First-principles data

orthorhombic Fe3PtNi4 in Pmmm, +1% uniaxial strain along [100]; PET-OMat-S (machine-learned potential); E_strained − E_unstrained 0.810 meV/atom; uniaxial normal stress (compression negative) 2.174 GPa
La2CoO4 in Cmce, spins ferromagnetic; GGA-PBEsol; cell volume per atom 12.9 Å^3/atom; vs expt.: La2CoO4 (Cmce): volume 13.50 Å³/atom (diffraction)
tetragonal Sc5HfAu4 in P4/mmm; PET-OMat-S (machine-learned potential); incompressibility 94 GPa
tetragonal Mo6AlSi in P4/mmm, on the lattice of Fe6AlSi; PET-OMat-S (machine-learned potential); GH 61.23 GPa; VRH Young's modulus 177.4 GPa; elastic stiffness coefficient c11 594.0 GPa; elastic stiffness coefficient c12 570.1 GPa; elastic stiffness coefficient c13 567.4 GPa; elastic stiffness coefficient c33 589.1 GPa